DFT results

* rhombohedral Al₂O₃ (R3m, no. 160), (112̄0) surface plane, film thickness 6.0 Å: HSE06@PBE electron affinity 2.23 eV [lab value: Al2O3 (amorphous): electron affinity 3 eV]
* Na4RuIrO6 (C2): MS2 (remark: doubtful: it includes the strain energy of another functional's geometry) energy of mixing from Na2IrO3 and Na2RuO3 in the C2/m structure -5.571 meV/atom
* tetragonal Cs₂PbCdBr₂Cl₄ (P4/mmm, no. 123): PET-OMat-S (machine-learned potential) (remark: doubtful: the cell and its end members may not have kept one structure) energy of mixing from Cs2PbCdCl6 and Cs2PbCdBr6 in the P4/mmm structure 2.182 meV/atom
* rhombohedral WTi₃C₄ (R3̄m, no. 166), (112̄0) surface plane, film thickness 6.1 Å: DFT (PBEsol) (remark: doubtful: it includes the strain energy of another functional's geometry) surface energy 3.69 J/m²
* AuPS4 (I-4), (100) surface, 13.1 Å film: HSEsol theoretical smallest direct gap 1.199 eV
* monoclinic Sb₃Al₂GaP₂As₄ (Cm, no. 8): DFT (PBE) volume 25.0 Å³ per atom
* rhombohedral Mg₂SnGeO₆ (R3, no. 146), Sn_Ge⁰ defect, 40-atom host supercell, chemical potentials taken from the elemental phases: DFT (PBE) formation energy 0.35 eV
* KLiTe (P4/nmm), Pb substituting for Li, under +1.5% of biaxial strain in the (001) plane, 1 in 8: WC (remark: doubtful: the moment doesn't fit the electron count, so bands are partly filled on this k-mesh) theoretical widest gap near the Fermi level 1.265 eV, theoretical gap between filled and empty levels 0.000 eV
* CuSe2 (Pnnm): DFT (PBEsol) volume 18.9 Å³ per atom [lab value: volume 20.40 Å³/atom (diffraction)]
* A7 Sb: DFT (r2SCAN) lattice constant a 4.345 Å, lattice constant c 11.62 Å [lab value: a = 4.308 Å (grey, rhombohedral)]
* alpha-quartz GeO2 (P3121), (0001) surface, 7.6 Å film: DFT (PBEsol) mean distance to the nearest neighbour 1.759 Å, distance between the film's outermost nuclei 5.552 Å, shortest distance between two atoms 1.729 Å
* Nb2CN (Imm2): LDA (VWN) density of states within about 0.4 eV of the Fermi level 0.500 states/eV per atom
* Mg3P2 (P-3m1), (11-20) surface, 10.3 Å film: LAK electron affinity 3.10 eV
* trigonal SiAl₂ (P3̄m1, no. 164), Al_Si⁰ defect, supercell of 27 atoms: LAK density of states within about 0.4 eV of the Fermi level 0.364 states/eV per atom
* Pb2SSe (P4/nmm), (100) surface, 6.4 Å film: WC (remark: doubtful: it includes the strain energy of another functional's geometry) surface energy 0.59 J/m²
* orthorhombic Sn₃Se₂Te (Immm, no. 71), (100) surface plane, film thickness 8.7 Å: DFT (r2SCAN) ionization potential 4.48 eV
* cubic ordered Ta₀.₈₇₅Nb₀.₁₂₅ (Im3̄m, no. 229), Ta_Nb⁰ defect, Ta-rich limit, 32-atom supercell: DFT (PBE) formation energy 0.03 eV
* rhombohedral Sc₂GaAlO₆ (R3, no. 146): MACE-MPA-0 (machine-learned potential) volume 10.5 Å³ per atom
* NaTl-type LiZn, (111) surface plane, film thickness 3.5 Å: DFT (LDA) work function 3.98 eV
* orthorhombic WCrSi₄ (Cmmm, no. 65), (100) surface plane, film thickness 8.9 Å: DFT (PBE) (remark: doubtful) work function 4.45 eV
* Cs2H2SeSO8 (Pc): DFT (PBEsol) energy of mixing from CsHSO4 and CsHSeO4 in the P21/c structure 1.193 meV/atom
* trigonal CrMoN₂ (P3̄m1, no. 164): DFT (r2SCAN) theoretical band gap 0.00 eV
* rhombohedral PbSnSSe (R3m, no. 160): DFT (PBE) (remark: without LO-TO splitting) highest zone-center phonon frequency 181 cm⁻¹
* orthorhombic ordered Hf₀.₇₅Ti₀.₂₅O₂ (Immm, no. 71), (010) surface plane, film thickness 10.1 Å: DFT (PBEsol) surface energy 1.17 J/m²
* Sn4S5Se3 (Pm): PBE+D3(BJ) mean spacing of the layers 5.888 Å
* delta-WN, Mo_W defect, 1 in every 18 substituted: PET-MAD-S 1.6 (machine-learned potential) substitution energy -0.58 eV
* cubic AlN (F4̄3m, no. 216), (110) surface plane, film thickness 7.7 Å: HSE06@PBE ionization potential 6.42 eV [lab value: AlN (P63mc): ionisation energy 9.5 eV (air-exposed epitaxial film, unchanged after sputter and anneal, synchrotron ARUPS)]
* In3GaP4 (Amm2), Sn substituting for In (site 1 of 2), 16.7% Sn: DFT (PBEsol) theoretical widest gap near the Fermi level 0.307 eV, theoretical gap between filled and empty levels 0.000 eV [lab value: In0.75Ga0.25P (P63mc): band gap 1.6 eV (nanostructure, 10 K, photoluminescence assigned to band-to-band emission)]
* rhombohedral ScBi₂FeO₆ (R3, no. 146), Zn_Bi defect (site 1 of 2), 1 in every 6 substituted: DFT (PBE) lattice constant a 5.621 Å, lattice constant c 14.23 Å, mean distance from the doped site to its 6 nearest neighbours 2.277 Å, change in volume per atom -4.418 %
* tetragonal Ba₃Sc₂O₆ (I4/mmm, no. 139), (101) surface plane, film thickness 4.0 Å: DFT (PBEsol) surface energy 0.71 J/m²
* rhombohedral Sb₂SSeTe (R3m, no. 160), 2D form, 1 layer thick: r2SCAN+D3(BJ) (remark: doubtful) ionization potential 5.63 eV
* hexagonal Na₂Be₃S₄ (P6̄m2, no. 187), V_S⁰ defect (3-fold site), 27-atom host supercell, chemical potentials taken from the elemental phases: PBEsol+D3(BJ) (remark: doubtful: it includes the strain energy of another functional's geometry) formation energy 5.83 eV